- bixbyite In2O3 in Ia-3: HSE06 volume 13.0 Å³/atom; vs experiment: volume 12.94 Å³/atom (diffraction)
- IrRu3 in P6_3/mmc: r2SCAN volume 13.7 Å³/atom
- Cu5LiRb2Se6 in P-4m2: r2SCAN volume 22.7 Å³/atom
- Ba2Sr2NiCrOs2O12 in R-3m: r2SCAN volume 12.4 Å³/atom
- Ir8Re12Sc9N6 in P312: r2SCAN volume 14.0 Å³/atom
- CrB4O6N in F-43m: r2SCAN+U volume 7.9 Å³/atom
- Hf27N26 in Fm-3m: r2SCAN volume 11.8 Å³/atom
- InTeO3F in Pnma: r2SCAN+rVV10 volume 16.0 Å³/atom; vs experiment: InTeO3F (P21/c): volume 14.35 Å³/atom (293 K, diffraction)
- NiCs2O4 in Pnma: r2SCAN+U volume 20.7 Å³/atom
- TaLiRb2O4 in Pca2_1: r2SCANh volume 17.6 Å³/atom
- HgZnGeS4 in I-4: r2SCAN+rVV10 volume 22.0 Å³/atom
- monoclinic In2Ge2O7: HSEsol volume 12.7 Å³/atom; vs experiment: volume 12.54 Å³/atom (diffraction)
- TaHfSi in Ima2: r2SCAN volume 17.1 Å³/atom
- ZnYLi4P3 in R3m: r2SCAN+rVV10 volume 15.8 Å³/atom
- half-Heusler AlLiSi: r2SCAN volume 17.3 Å³/atom; vs experiment: volume 17.38 Å³/atom (diffraction)
- C in Fd-3m: r2SCAN+rVV10 volume 5.6 Å³/atom; vs experiment: volume 5.67 Å³/atom (diffraction)
- Co2BeO4 in Fd-3m: HSEsol volume 7.8 Å³/atom
- RhZrAs in F-43m: r2SCAN volume 18.6 Å³/atom
- AuGe in Pmma: r2SCAN volume 20.5 Å³/atom
- Hf3Sc2Lu2O12 in P-1: r2SCAN volume 12.2 Å³/atom
- SnCd3Hg3TlSb3Se12 in R3: r2SCAN+rVV10 volume 30.3 Å³/atom
- Th3P4-type La3S4: r2SCAN+rVV10 volume 23.7 Å³/atom; vs experiment: volume 23.76 Å³/atom (diffraction)
- Ti5ON4 in R-3m: r2SCAN volume 9.6 Å³/atom
- HgTi6B8C in R3m: r2SCAN volume 10.0 Å³/atom
- BiLi2SbSeS3 in R3m: r2SCAN+rVV10 volume 21.3 Å³/atom
- TiAlCaN3 in Cc: PBEsol volume 12.9 Å³/atom
- TiMo4N3 in Cccm: LDA volume 11.0 Å³/atom
- ZnAgPSe4 in I-4: r2SCAN+rVV10 volume 24.9 Å³/atom
- CsKAl2O4 in Pca21: r2SCAN volume 15.8 Å³/atom
- Au2Ta in Cmcm: r2SCAN+rVV10 volume 17.0 Å³/atom
- Sn5O9 in P2/m: r2SCAN volume 13.2 Å³/atom
- CoMoP in Pnma: r2SCAN volume 11.9 Å³/atom